DFT results

r²SCAN run on Ag1 Cu1 Ga2 Se4 (I-42m) finished: volume = 23.3 Å³/atom
HSE06 run on Pt3Pb (Pm-3m), on the lattice of Pt3Al finished: theoretical band gap = 0.00 eV
HSE06 run on Al4P2AsSb (Amm2), +1.5% biaxial strain in the (001) plane, other dimensions held finished: theoretical band gap = 1.26 eV
GFN1-xTB (tight binding) run on Ge2Si (I-4m2), +1.5% shear strain between [001] and [110] finished: energy relative to the unstrained cell = 0.750 meV/atom, shear stress = 0.680 GPa
PBEsol run on Bi2 O5 V1 (Cmc21) finished: volume = 15.1 Å³/atom
SOGGA run on As4 Ga1 In3 (Pmm2) finished: volume = 26.5 Å³/atom
GLLB-SC run on Br3 P1 Sr3 (Pm-3m) finished: mean electron effective mass = 0.47 m_e
PBEsol run on Ag5 Pt3 (R-3m) finished: theoretical band gap = 0.00 eV
PBE0-1/3 run on Cd6 S3 Se2 Te1 (R3m) finished: theoretical smallest direct gap = 1.889 eV
r²SCAN run on In2NP (P3m1), +1.5% biaxial strain in the (0001) plane finished: strain normal to the (0001) plane = -1.209 %
PBEsol run on Ga2 S2 Se1 (Cc), under biaxial strain of -3% in the (001) plane (remark: without LO-TO splitting) finished: highest zone-center phonon frequency = 393 cm-1
PBEsol run on Fe3 Mn1 (Pm-3m) (remark: doubtful) finished: density of states within about 0.4 eV of the Fermi level = 1.548 states/eV per atom, shear modulus (Hill average) = 180.2 GPa, Young's modulus (Hill average) = 455.1 GPa, highest zone-centre vibration of the computed cell = 208.3 cm⁻¹, energy of mixing from Fe and Mn in the Fm-3m structure = -27.84 meV/atom, Poisson's ratio (Hill average) = 0.263
r²SCAN run on Cl6 Cs1 Nb1 (R-3), under an applied pressure of 4 GPa finished: volume = 24.9 Å³/atom
r²SCAN run on HfO2 (Pmn21) (remark: without LO-TO splitting) finished: highest zone-center phonon frequency = 691 cm-1; vs measured: HfO2 (monoclinic, P21/c): highest zone-centre phonon = 774 cm⁻¹ (highest Raman-active mode, Raman spectroscopy)
r²SCAN run on Pd2 Pt3 (P-3m1) finished: volume = 15.1 Å³/atom
r²SCAN run on Cr1 Li3 Mo2 O6 (C2/m) (remark: not the ground state; doubtful; without LO-TO splitting) finished: highest zone-center phonon frequency = 644 cm-1
r²SCAN run on Al6 As4 In1 Sb3 (C2/m), under an applied pressure of 8 GPa finished: longest distance from Al to its first shell of neighbours = 2.908 Å, change in volume = -8.530 %
PBEsol run on Ba4ZnAl (P4/mmm) (remark: without LO-TO splitting) finished: highest zone-center phonon frequency = 178 cm-1
r²SCAN run on Ag1 La2 O1 P2 (C2/m) finished: volume = 21.2 Å³/atom
r2SCAN0 run on Ag1 Na1 Se4 Y2 (P2/m), uniaxial strain ε = -1% along [010] finished: volume = 24.5 Å³/atom
vdW-DF-cx run on Nb1 Rh1 (P4/mmm), [100], [001] shear strain component = +1.2% finished: density of states within about 0.2 eV of the Fermi level = 0.823 states/eV per atom, mean Fermi velocity = 6.086 10⁵ m/s, energy relative to the unstrained cell = 0.876 meV/atom, shear stress = 1.475 GPa
optB86b-vdW run on epsilon-TaN (P-62m) finished: volume = 11.4 Å³/atom; vs measured: volume = 11.34 Å³/atom (diffraction)
rev-vdW-DF2 run on fluorite-type PtAl2, +2.4% strain along [111], no Poisson relaxation finished: lowest optical phonon at the zone centre (negative if imaginary) = 212.9 cm⁻¹
r²SCAN run on As1 K1 O3 (R-3) finished: mean electron effective mass = 0.49 m_e
LDA run on SnHgS2 (P-3m1) (remark: doubtful: it includes the strain energy of another functional's geometry) finished: formation energy = -0.29 eV/atom
vdW-DF run on Lu2 O7 Sn2 (C2/m) finished: formation energy = -2.50 eV/atom
DD-RSH-CAM run on MgZnO2 (R3m), at 5 GPa finished: theoretical band gap = 5.18 eV; vs measured: Mg0.5Zn0.5O (alloy): band gap = 4.5 eV (film)
PET-OMAD-S (machine-learned potential) run on Al2 Mg1 Se4 (I-42m) finished: volume = 24.6 Å³/atom
r²SCAN run on full-Heusler Sr2AuBi finished: Poisson's ratio (Hill average) = 0.261, longitudinal speed of sound in a polycrystal = 2.988 km/s, transverse speed of sound in a polycrystal = 1.700 km/s, elastic Debye temperature = 177.8 K
rMS-RPBEl run on Hg1 Li2 Se4 Si1 (I-42m) finished: volume = 25.0 Å³/atom
WC run on Hf2 N4 O1 S1 Ti2 (Amm2) finished: hole mass (harmonic mean over directions) = 0.608 m_e
PBEsol run on Cs1 I3 Sn1 (I4/mcm) finished: volume = 45.3 Å³/atom; vs measured: Cs1 I3 Sn1 (Pnma): volume = 43.59 Å³/atom (300 K, diffraction)